Sn₂Si₅C₄Ge₃ (R3m), at 1.5 GPa by r²SCAN+rVV10 => lattice constant a 3.180 Å, lattice constant c 77.29 Å, density 4.738 g/cm³, mean distance to the nearest neighbour 2.091 Å, shortest distance from Si to its first shell of neighbours 1.795 Å, longest distance from Si to its first shell of neighbours 2.476 Å
Nb5Cr (Cmmm), +2% biaxial strain in the (001) plane by DFT (r2SCAN) => lattice constant a 4.800 Å, lattice constant b 13.59 Å, lattice constant c 3.169 Å, density 8.297 g/cm³, mean distance to the nearest neighbour 2.695 Å, shortest distance from Nb to its first shell of neighbours 2.637 Å
hafnium zirconium titanium selenide (HfZrTi₂Se₈), atomically thin sheet, +1% uniaxial strain in its plane, at right angles to a shortest lattice vector by hybrid DFT (HSE06) => lattice constant a 7.319 Å, lattice constant b 12.83 Å, mean distance to the nearest neighbour 2.587 Å, height between the outermost atoms 3.095 Å, shortest distance from Ti to its first shell of neighbours 2.569 Å, longest distance from Ti to its first shell of neighbours 2.575 Å
C₁₀H₁₀O₄Te₂ (P1̄), at 1 GPa by HSE06+D3 => lattice constant a 5.488 Å, lattice constant b 6.669 Å, lattice constant c 8.194 Å, density 2.669 g/cm³, mean distance to the nearest neighbour 1.198 Å, shortest distance from Te to its first shell of neighbours 2.097 Å
titanium cobalt silicide (TiCoSi) (Pnma), -1% uniaxial strain along [100] by DFT (r2SCAN) => lattice constant a 6.038 Å, lattice constant b 3.702 Å, lattice constant c 6.838 Å, density 5.862 g/cm³, mean distance to the nearest neighbour 2.378 Å, shortest distance from Ti to its first shell of neighbours 2.597 Å; vs lab value: TiCoSi (Pnma): a = 6.1 Å (powder, Guinier X-ray diffraction, on the paper's own axes)
51R-SiC by DFT (r2SCAN) => lattice constant a 3.078 Å, lattice constant c 128.4 Å, density 3.225 g/cm³, mean distance to the nearest neighbour 1.884 Å, shortest distance from Si to its first shell of neighbours 1.883 Å, longest distance from Si to its first shell of neighbours 1.893 Å; vs lab value: a = 3.08, c = 129 Å (51R), density 3.218 g/cm³ (51R, 300 K)
CS2 (Cmce), at 4 GPa by r²SCAN+D3(BJ) => lattice constant a 5.601 Å, lattice constant b 5.021 Å, density 2.119 g/cm³, mean distance to the nearest neighbour 1.548 Å, mean distance from the S site to its first shell of neighbours 1.548 Å; vs lab value: CS2 (phase not stated) at ambient pressure: density 1.5539 g/cm³ (157.5 K)
AgPt₇ intermetallic (R3̄m), at 2.5 GPa by DFT (r2SCAN) => lattice constant a 2.769 Å, lattice constant c 55.50 Å, density 19.91 g/cm³, mean distance to the nearest neighbour 2.769 Å, shortest distance from Pt to its first shell of neighbours 2.769 Å, longest distance from Pt to its first shell of neighbours 2.857 Å
MgCu2-type ScNi₂ by DFT (r2SCAN) => lattice constant a 6.857 Å, density 6.688 g/cm³, mean distance to the nearest neighbour 2.564 Å; vs lab value: a = 6.906 Å (diffraction)
HgZn₅S₅Se (P3m1), -1.6% uniaxial strain along [0001] by hybrid DFT (HSE06) => lattice constant a 3.933 Å, lattice constant c 19.06 Å, density 4.987 g/cm³, mean distance to the nearest neighbour 2.365 Å, shortest distance from Se to its first shell of neighbours 2.431 Å, longest distance from Se to its first shell of neighbours 2.452 Å
BaSiF₆ (Fm3̄m) by hybrid DFT (HSE06) => lattice constant a 8.569 Å, density 2.950 g/cm³, mean distance to the nearest neighbour 1.804 Å; vs lab value: BaSiF6 (R-3m): density 4.279 g/cm³
SnPbCd₂Br₄I₄ (P1̄), +1.5% biaxial strain in the (100) plane by r²SCAN+rVV10 => lattice constant a 7.869 Å, lattice constant b 8.087 Å, lattice constant c 8.661 Å, density 5.273 g/cm³, mean distance to the nearest neighbour 2.916 Å, shortest distance from Sn to its first shell of neighbours 2.999 Å
Na₂ZnSiTe₄ (I4̄) by DFT (PBEsol) => lattice constant a 7.205 Å, lattice constant c 9.759 Å, density 4.260 g/cm³, mean distance to the nearest neighbour 2.682 Å
vanadium iridium nickel silicide (V₂IrNi₂Si₄) (P3m1), -2% uniaxial strain along [0001] by DFT (PBEsol) => lattice constant a 3.854 Å, lattice constant c 9.785 Å, density 6.909 g/cm³, mean distance to the nearest neighbour 2.348 Å, shortest distance from Ni to its first shell of neighbours 2.308 Å, longest distance from Ni to its first shell of neighbours 2.388 Å
copper mercury aluminum selenide (CuHg₂AlSe₄) (Cm), +2% uniaxial strain along [001] by DFT (r2SCAN) => lattice constant a 15.47 Å, lattice constant b 4.096 Å, lattice constant c 7.285 Å, density 6.526 g/cm³, mean distance to the nearest neighbour 2.452 Å, shortest distance from Cu to its first shell of neighbours 2.364 Å
vanadium molybdenum oxide (V₂MoO₈) (C2/m) by DFT (r2SCAN) => lattice constant a 19.19 Å, lattice constant b 3.710 Å, lattice constant c 3.857 Å, density 3.941 g/cm³, mean distance to the nearest neighbour 1.761 Å, β of the conventional cell 90.21 °
orthorhombic tridymite (SiO2) (C2221), -1% uniaxial strain along [100] by DFT (PBEsol) => lattice constant a 4.952 Å, lattice constant b 8.872 Å, lattice constant c 8.295 Å, density 2.190 g/cm³, mean distance to the nearest neighbour 1.615 Å, shortest distance from Si to its first shell of neighbours 1.610 Å; vs lab value: SiO2 (C2221): a = 5.034, b = 8.755, c = 8.212 Å (diffraction, on the paper's own axes); unstrained SiO2 (α-tridymite, C2221): density 2.26 g/cm³ (natural mineral)
Bi₂Ge₃O₉ (P6₃/m), +1.5% biaxial strain in the (0001) plane by DFT (r2SCAN) => lattice constant a 7.098 Å, lattice constant c 9.796 Å, density 6.059 g/cm³, mean distance to the nearest neighbour 1.802 Å, shortest distance from Ge to its first shell of neighbours 1.739 Å, longest distance from Ge to its first shell of neighbours 1.782 Å; vs lab value: unstrained Bi2Ge3O9 (P63/m): a = 7.006, c = 9.786 Å (diffraction)
TaVCo₂ intermetallic (P2₁/m), at 4 GPa by DFT (r2SCAN) => lattice constant a 4.812 Å, lattice constant b 3.835 Å, lattice constant c 5.806 Å, density 11.39 g/cm³, mean distance to the nearest neighbour 2.405 Å, shortest distance from Ta to its first shell of neighbours 2.478 Å
Ta₅Nb₃Mn₄In₄ intermetallic (I4mm), at 5 GPa by DFT (r2SCAN) => lattice constant a 5.855 Å, lattice constant c 15.40 Å, density 11.72 g/cm³, mean distance to the nearest neighbour 2.672 Å, shortest distance from Nb to its first shell of neighbours 2.598 Å, longest distance from Nb to its first shell of neighbours 3.125 Å
mercury vanadium sulfide (HgVS₂) (Pmc2₁), spins ferromagnetic by rVV10 => lattice constant a 9.107 Å, lattice constant b 3.212 Å, lattice constant c 5.623 Å, density 6.374 g/cm³, mean distance to the nearest neighbour 2.485 Å
calcium tantalum oxide (Ca₃TaO₆) (C2/m), +3% biaxial strain in the (100) plane by DFT (r2SCAN) => lattice constant a 9.870 Å, lattice constant b 5.999 Å, lattice constant c 5.881 Å, density 4.674 g/cm³, mean distance to the nearest neighbour 2.102 Å, shortest distance from Ca to its first shell of neighbours 2.339 Å
HfZrPt₂Pd₄ intermetallic (P4/mmm), +1.6% biaxial strain in the (110) plane by DFT (r2SCAN) => lattice constant a 5.625 Å, lattice constant c 4.102 Å, density 13.90 g/cm³, mean distance to the nearest neighbour 2.807 Å, shortest distance from Pt to its first shell of neighbours 2.812 Å, longest distance from Pt to its first shell of neighbours 2.879 Å
FeRh4Si2 (R-3m) by DFT (PBEsol) => lattice constant a 4.050 Å, lattice constant c 19.89 Å, density 9.231 g/cm³, mean distance to the nearest neighbour 2.433 Å
BaSr4Ca4 (I4/mmm) by DFT (PBEsol) => lattice constant a 12.18 Å, lattice constant c 5.746 Å, density 2.525 g/cm³, mean distance to the nearest neighbour 4.015 Å
NbMnFe intermetallic (Imma), -1% uniaxial strain along [100] by DFT (r2SCAN) => lattice constant a 4.625 Å, lattice constant b 4.858 Å, lattice constant c 6.748 Å, density 8.925 g/cm³, mean distance to the nearest neighbour 2.477 Å, shortest distance from Mn to its first shell of neighbours 2.312 Å
Co₅Ni₂Si₂Ge₂ (P3m1) by DFT (r2SCAN) => lattice constant a 3.863 Å, lattice constant c 9.937 Å, density 7.934 g/cm³, mean distance to the nearest neighbour 2.319 Å
C18Br2F10N2S2 (P21/c), at 8 GPa by HSE06+D3 => lattice constant a 9.354 Å, lattice constant b 13.71 Å, lattice constant c 5.973 Å, density 2.885 g/cm³, mean distance to the nearest neighbour 1.380 Å, shortest distance from F to its first shell of neighbours 1.318 Å
C20H16Br2 (P-1) by HSE06+D3 => lattice constant a 4.439 Å, lattice constant b 7.495 Å, lattice constant c 12.51 Å, density 1.706 g/cm³, mean distance to the nearest neighbour 1.180 Å, shortest distance from H to its first shell of neighbours 1.082 Å
Ba₃Tb₂O₅Cl₂ (I4/mmm), +2.4% biaxial strain in the (110) plane by DFT (PBEsol) => lattice constant a 4.427 Å, lattice constant c 25.29 Å, density 5.905 g/cm³, mean distance to the nearest neighbour 2.494 Å, shortest distance from Tb to its first shell of neighbours 2.152 Å, longest distance from Tb to its first shell of neighbours 2.234 Å; vs lab value: unstrained Ba3Tb2O5Cl2 (I4/mmm): a = 4.432, c = 24.765 Å (single crystal, 200 K, single-crystal X-ray diffraction)
SrCuSeF (P4/nmm) by hybrid DFT (HSE06) => lattice constant a 4.074 Å, lattice constant c 8.903 Å, density 5.599 g/cm³, mean distance to the nearest neighbour 2.509 Å; vs lab value: a = 4.063, c = 8.842 Å (diffraction)
Ba₂SbTaO₆ (R3̄), at 6 GPa by DFT (r2SCAN) => lattice constant a 5.962 Å, lattice constant c 14.37 Å, density 7.584 g/cm³, mean distance to the nearest neighbour 2.154 Å